Computed values

Task: estimate the LDA result for Sn5Ge3O8 (No. 8).
Answer: atomic volume 15.7 A^3/atom

Task: estimate the MACE-MPA-0 (machine-learned potential) result for NbTiSr2O6 (No. 123) (-1% (001) biaxial strain).
Answer: atomic volume 12.8 A^3/atom

Q: What does PET-OMAD-S (machine-learned potential) give for Bi2NbTa (No. 44)?
A: The isotropic shear modulus μ (Hill approximation) is 42.85 GPa, the Hill-averaged Young's modulus is 114.6 GPa, the ν_VRH is 0.338, the longitudinal sound velocity v_l (polycrystalline) is 3.693 km s⁻¹, the speed of sound (shear waves, polycrystal) is 1.829 km s⁻¹ and the Θ_D (elastic) is 216.7 K.

Q: What does PBEsol give for TiZr2HfO8 (No. 121) (+1.5% [100] uniaxial strain)?
A: The effective mass of electrons is 2.83 m0.

Task: estimate the PBE result for GeSiN2O (No. 8) (-1.5% [100] uniaxial strain).
Answer: computed min. direct gap 3.441 eV

Task: estimate the r2SCAN result for TiHfFe2O6 (No. 146).
Answer: electronic DOS in a window of about ±0.2 eV centered on the Fermi energy 0.603 states/eV per atom, spin polarization ratio near the Fermi energy -18.04 % and highest spin magnetic moment among all atomic sites 1.996 μB

Task: estimate the SevenNet-l3i5 (machine-learned potential) result for Cu2Cd3Mg3O8 (No. 25).
Answer: bulk modulus B 130 GPa

Task: estimate the r2SCAN result for Fe3CrMn2O8 (No. 166).
Answer: highest spin magnetic moment among all atomic sites 4.320 μB

Q: What does r²SCAN0 give for Sc2InGaO6 (P-3m1) (+2% biaxial strain in the (0001) plane)?
A: The computed VBM–CBM gap is 4.52 eV.

Task: estimate the LDA result for Pt8Ge3Si (No. 187) (remark: doubtful: it includes the strain energy of another functional's geometry).
Answer: formation enthalpy -0.29 eV atom⁻¹

Q: What does r2SCAN give for ScMn2BiO6 (No. 146) (-2.4% (0001) biaxial strain)?
A: The highest spin magnetic moment among all atomic sites is 4.133 μB.

Q: What does LDA give for V3Ga3P8 (No. 174)?
A: The atomic volume is 19.2 A^3/atom.

Q: What does r2SCAN give for PtNa2 (No. 194) (remark: doubtful: the gap is so narrow that the bands may be crossed or inverted)?
A: The computed min. direct gap is 0.421 eV.

Task: estimate the PBEsol result for Nb2HfN3 (No. 139).
Answer: atomic volume 10.8 A^3/atom

Task: estimate the GW (G0W0@PBE) result for cubic zinc monosulfide (+1.6% [001] uniaxial strain).
Answer: computed min. direct gap 3.077 eV
In the lab, unstrained ZnS (sphalerite, F-43m) shows a band gap of 3.6 eV.

Q: What does PBEsol give for B2 AuY (No. 221)?
A: The atomic volume is 22.4 A^3/atom.
Experimentally, it has a volume of 22.54 Å³/atom (diffraction).

Q: What does Stillinger-Weber (force field) give for zinc-blende cadmium(II) telluride (No. 216) (remark: without LO-TO splitting)?
A: The top zone-centre optical mode is 170 1/cm.
In the lab, CdTe (F-43m) shows a highest zone-centre phonon of 141 cm⁻¹ (Raman scattering).

Q: What does SevenNet-0 (machine-learned potential) give for HfBa3F10 (No. 47)?
A: The formation enthalpy is -3.78 eV atom⁻¹.

Task: estimate the GFN1-xTB (tight binding) result for GaInPAs (No. 160) (-0.75% (0001) biaxial strain).
Answer: atomic volume 24.2 A^3/atom

Task: estimate the PBEsol result for Co5Pd3 (Pm) (+1% biaxial strain in the (100) plane, other dimensions held).
Answer: mean NN distance 2.481 angstrom, d_min(Pd–first shell) 2.546 angstrom and longest Pd bond length in the first coordination shell 2.829 angstrom

Task: estimate the r2SCAN result for Cu2MnSn (Cmcm) (-2.25% biaxial strain in the (100) plane, other dimensions held).
Answer: net magnetic moment μ 0.96 μ_B/atom
Experiment gives unstrained Cu2MnSn (L21, Fm-3m) a saturation moment per atom of 1.03 μB (spontaneous magnetisation at 4.2 or 5 K).

Q: What does WC give for VTi2WO8 (No. 47)?
A: The electronic DOS in a window of about ±0.4 eV centered on the Fermi energy is 0.497 states/eV per atom, the spin polarization ratio near the Fermi energy is 49.91 % and the highest spin magnetic moment among all atomic sites is 1.157 μB.

Q: What does PBE0@PBE give for ferroelectric LiNbO3 (R3c)?
A: The computed VBM–CBM gap is 6.15 eV.
As measured, LiNbO3 (R3c) has a band gap of 3.97 eV (optical absorption edge).

Q: What does LDA give for cubic perovskite cesium tribromogermanate?
A: The effective mass of electrons is 0.11 m0.

Task: estimate the PET-OMat-S (machine-learned potential) result for Si6CGe5 (P3m1) (-0.8% biaxial strain in the (0001) plane).
Answer: E(ε) − E(0) 1.436 meV per atom and average in-plane stress (tensile positive) -1.437 GPa

Task: estimate the MACE-MPA-0 (machine-learned potential) result for Ag3Pd3Sb2 (I-4m2).
Answer: frequency of the lowest Γ-point optical mode (negative values denote imaginary frequencies) 50.23 1/cm

Task: estimate the MACE-MPA-0 (machine-learned potential) result for AlCdNb4C2 (No. 187).
Answer: bulk modulus B 140 GPa

Task: estimate the PET-MAD-S 1.6 (machine-learned potential) result for CsKPtF6 (F-43m) (+3% uniaxial strain along [111], other dimensions held).
Answer: E(ε) − E(0) 1.287 meV per atom and uniaxial stress (tension positive) 0.647 GPa

Q: What does PBE give for ScInNP (No. 156) (+1.5% (0001) biaxial strain) (remark: without LO-TO splitting)?
A: The top zone-centre optical mode is 459 1/cm.

Q: What does PET-MAD-S 1.6 (machine-learned potential) give for AlIn3Sc3N7 (No. 8)?
A: The formation enthalpy is -1.07 eV atom⁻¹.

Q: What does PBEsol give for CsLiSnN2 (P-4m2)?
A: The a-axis length is 3.744 angstrom, the cell length c is 6.776 angstrom, the crystal density is 5.009 g/cm3, the mean NN distance is 2.299 angstrom, the d_min(Cs–first shell) is 3.056 angstrom and the longest Cs bond length in the first coordination shell is 3.744 angstrom.

Task: estimate the PBE+U result for Ir4Fe3NaO12 (No. 71).
Answer: formation enthalpy -1.28 eV atom⁻¹